Within r²SCAN, ScB12 [I-42m] is found to have a magnetic moment per atom of 0.00 μB/atom. rhombohedral CaZr(BO3)2 (calcium zirconium borate) [R-3] was studied in r²SCAN, where its mean atomic volume equals 11.3 Å3/atom. Within r2SCAN+rVV10, brucite (magnesium hydroxide) is found to have an incompressibility of 61 GPa. In experiments on it, the bulk modulus is 39.6 GPa (brucite (CdI2-type, trigonal), 300 K, synchrotron powder X-ray diffraction under pressure). Within r²SCAN, orthorhombic InO (indium monoxide) [Pbca] is found to have an E_form of -1.45 eV/atom. forsterite (magnesium orthosilicate) was studied in r2SCAN, of the electrons alone, at long wavelengths, where its birefringence Δn equals 0.032 and its n equals 1.651. In experiments on it, the size of the birefringence is 0.035 (forsterite, at 589 nm) and the refractive index is 1.65 (orthorhombic, at 589 nm). Within r2SCAN+rVV10, CHB [P4/nmm] is found to have an incompressibility of 74 GPa. cubic SrB6 (strontium hexaboride) [Pm-3m] was studied in r²SCAN, where its theoretical density equals 3.44 g cm⁻³, its E_hull (compound itself excluded from the hull) equals -254 meV per atom, its cohesive energy per atom equals 6.09 eV/atom and its electronic density of states at the Fermi level N(EF) equals 0.01 per eV per atom. Experiment gives it a density of 3.42 g/cm³ (X-ray density). Within r2SCAN+rVV10, orthorhombic Cs2NiTe2 [Pnnm] is found to have a calculated electronic band gap of 0.89 eV. triclinic Rb2Sn4TeCl8 [P-1] was studied in HSEsol, where its magnetic moment per atom equals 0.00 μB/atom. rhombohedral ordered Ga0.25Al0.75N [R3m] was studied in HSE, where its mean atomic volume equals 10.6 Å3/atom. Within r²SCAN, a (0001) slab of rhombohedral In3SbO6 [R-3] is found to have an ionization energy of 4.47 eV. triclinic TaV2O6 [P1] was studied in Boltzmann equation in the hybrid HSE06, where its relative coherence contribution to the lattice thermal conductivity at 300 K (HSE06) equals 3.00 % and its mean relative phonon linewidth at 300 K (HSE06) equals 1.6 %. Within HSE, triclinic Sn16Te7O40 [P1] is found to have a calculated minimum direct energy gap of 0.75 eV. ScBr2Cl [Immm] was studied in r2SCAN+rVV10, where its magnetic moment per atom equals 0.00 μB/atom. tetragonal LiSc3Se4 [I4/mmm] was studied in r²SCAN, where its theoretical density equals 4.71 g cm⁻³, its E_hull (compound itself excluded from the hull) equals 7 meV per atom, its cohesive energy per atom equals 4.81 eV/atom and its electronic density of states at the Fermi level N(EF) equals 0.43 per eV per atom. orthorhombic SrCaMn2Bi2H2 [Pmma] was studied in HSE, where its calculated minimum direct energy gap equals 0.96 eV, its theoretical density equals 6.19 g cm⁻³ and its E_hull (compound itself excluded from the hull) equals -11 meV per atom. Within strained cells' levels (r2SCAN, without spin-orbit coupling), rhombohedral Sn6Ge7Te10S3 [R3] (temperature: 300, bands: hse06, carriers: holes, doping: 19) is found to have a deformation potential constant for holes of 3.8 eV. rhombohedral Ta2NiBe3 [R-3m] was studied in r²SCAN, where its E_form equals -0.27 eV/atom. Within r²SCAN, a (0001) slab of rhombohedral Ti2CO [R-3m] is found to have a vacuum work function of 4.64 eV. Within HSE, CaSn(BO3)2 [R-3] is found to have a calculated minimum direct energy gap of 6.24 eV and a calculated Eg (with SOC) of 5.88 eV. As2Te2S [R-3m] was studied in r²SCAN, where its ε_elec from r2SCAN equals 28.17. Within r²SCAN, the (010) surface of HfSnO4 [Pmmm] (remark: may be polar) is found to have an E_surf of 1.38 J m⁻². CdIn6As4Se4 [F-43m] (temperature: 300) was studied in derived from AMSET without the carriers' screening of phonons (r2SCAN's bands fitted to HSE06's, with spin-orbit coupling), and from the phonons' Boltzmann equation (r2SCAN+rVV10), where its peak p-type ZT at 600 K with the lattice thermal conductivity scaled from 300 K equals 0.27. Within HSE06 with spin-orbit coupling where it matters, over all directions, half-Heusler NbIrGe is found to have a CBM effective mass of 0.27 mₑ. Within r²SCAN, BaSrAg2O4 [P4/mmm] is found to have a rigidity modulus of 52 GPa and a Young's modulus of 132 GPa. orthorhombic KNa5(O2)3 [Amm2] was studied in r²SCAN, where its incompressibility equals 50 GPa. Within r2SCAN+U, a (0 1 -3) slab of triclinic Lu7BiMo4O24 [P1] (remark: may be polar) is found to have an E_surf of 0.98 J m⁻². Within Boltzmann equation in PET-MAD, on a structure that the potential relaxed and DFT didn't, tetragonal CuIn2PS2 [I-4m2] (temperature: 300) is found to have a coherence (tunnelling) conductivity normalised to total κL at 300 K (BTE, MLIP force constants) of 1.28 %, a relative contribution of four-phonon processes to the scattering of heat-carrying modes at 300 K, from the Boltzmann transport equation with a machine-learned potential of 21.8 %, a MFP below which phonons contribute 50% of κ_lat at 300 K (ML potential, BTE) of 160.4 nm, an a-axis lattice thermal conductivity at 300 K (BTE, machine-learned potential) of 8.71 W/m·K, a bb component of the lattice thermal conductivity tensor at 300 K (BTE with MLIP force constants) of 8.71 W/m·K and a c-axis phonon thermal conductivity κph at T = 300 K (Boltzmann transport equation, MLFF) of 6.33 W/m·K. Tl3Te4 [I-43d] was studied in r2SCAN+rVV10, where its mean atomic volume equals 31.6 Å3/atom. Within r²SCAN, cubic PtZn4 [P2_13] is found to have a r.m.s. velocity on the Fermi surface of 7.72 10⁵ m/s, a ħω_p,a of 4.81 eV, a plasma frequency along the b axis of 4.81 eV and a plasma frequency along the c axis of 4.81 eV. trigonal Mg2InBi2 [P-3m1] was studied in r²SCAN, where its magnetic moment per atom equals 0.00 μB/atom. trigonal Li2LuYFe2H12 [P3m1] was studied in HSE, where its calculated minimum direct energy gap equals 3.50 eV.